N (Cmcm, #63), at 4.5 GPa; B1WC; theoretical minimum direct band gap 8.351 eV [experiment: N2 (Pa-3): optical gap 8.5 eV (film, 6 K, VUV absorption)]
Mo₄NiGaS₈ (F-43m, #216); DFT (PBEsol) (remark: without LO-TO splitting); top zone-centre optical mode 571 1/cm
MoOBr₄ (I4, #79); r2SCAN+rVV10; calculated density 4.609 g cm⁻³; average nearest-neighbor distance ⟨dNN⟩ 2.212 Å; cell length a 8.897 Å; lattice parameter c 3.928 Å; mean bond length between the Mo site and its 2 nearest neighbours 1.964 Å
Mo₂ZrSnS₈ (P2/m, #10); MS1 (remark: doubtful: it includes the strain energy of another functional's geometry); formation energy from the elements -0.7 eV/atom
MnB₄ (Pnnm, #58), +1% biaxial strain in the (100) plane; PBEsol+DMFT; long-time d-shell moment in the paramagnet (maximum over sites) 0.472 μ_B; largest instantaneous d-shell moment m_inst 1.799 μ_B; m*/m_band 1.967
Ti₂Cu₄Ni₂B (I4/mmm, #139), on the lattice of Ti2Rh4Ni2B; DFT-LDA; theoretical Eg 0.0 eV
Pb₃Mg₃SSe₅ (P3m1, #156), +1.5% shear strain between [0001] and [1-100]; HSE06 hybrid DFT; theoretical minimum direct band gap 1.404 eV; strain energy 0.689 meV per atom; shear stress 0.608 GPa
BeCu2GeS4 (I-4); DFT (PBEsol); me* 0.38 m₀
Cd2InTaO6 (R3); DFT-LDA; me* 0.29 m₀
LaCoZn3 (Pm-3m), at 15 GPa; DFT (PBEsol) (remark: doubtful); magnetization M 0.0 μ_B/atom
ordered PtS₀.₆Se₁.₂Te₀.₂ (P3m1, #156); rev-vdW-DF2; mean atomic volume 20 Å^3/atom
LiYbAg₂Sb₂ (P-3m1, #164), +1.5% biaxial strain in the (0001) plane; r2SCAN meta-GGA; mean atomic volume 23 Å^3/atom
NaSbO₃ (Cmcm, #63), -2% uniaxial strain along [010]; DFT (PBEsol); me* 0.47 m₀
B₂PSb (I-42d, #122), on the lattice of B2PAs; PET-MAD-S 1.6 (machine-learned potential); stiffness matrix element C44 177.4 GPa; VRH Poisson's ratio 0.257; speed of sound (longitudinal, polycrystalline) 8.516 km/s; isotropic aggregate VS 4.870 km/s; ΘD (elastic) 692.1 K
CdHgZn4O6 (P3m1); MACE-MPA-0+D3(BJ) (machine-learned potential) (remark: without LO-TO splitting); top zone-centre optical mode 559 1/cm
BiSbTe (Pnma, #62); vdW-DF2; me* 0.27 m₀
Mn₂S₃ (R-3c, #167), -1% biaxial strain in the (0001) plane; r2SCAN meta-GGA; DOS within ~0.2 eV of EF 0.445 states/eV per atom; maximum local spin moment 2.864 μ_B
Mo2AuSe4 (Fd-3m); r2SCAN+rVV10 (remark: not the ground state); magnetization M 0.7 μ_B/atom
ordered SnCdSe₀.₂₅S₀.₂₅Te₁.₅ (P-1, #2); r2SCAN meta-GGA; DOS within ~0.4 eV of EF 0.153 states/eV per atom
Ti₄InPbN₂ (P-6m2, #187), -2.4% biaxial strain in the (0001) plane; r2SCAN-L; DOS within ~0.2 eV of EF 0.679 states/eV per atom; strain energy 9.355 meV per atom; ⟨σ∥⟩ (tension positive) -2.559 GPa
C₁₂H₃₂N₂Se₉ (C2, #5); r2SCAN+D3(BJ); lowest optical phonon frequency at Γ (imaginary shown as negative) 20.17 1/cm; orientationally averaged electronic relative permittivity εr,∞ 3.275; directionally averaged long-wavelength refractive index 1.810
Ti₃Co₃Cu₄ (P3m1, #156); DFT (PBEsol); formation energy from the elements 0.1 eV/atom
ordered W₀.₅Mo₀.₅Pt (Cmmm, #65); BLYP; DOS within ~0.2 eV of EF 0.911 states/eV per atom; mean Fermi velocity ⟨vF⟩ 3.692 10⁵ m/s
Ba2Sr2SnS5 (P1), P1 order with 56% unlike pairs; DFT (PBEsol) (remark: doubtful: the cells may differ in a second way, such as a distortion that only some of them made, so their differences needn't come from the stated change); energy relative to the Cm ordering -8.952 meV per atom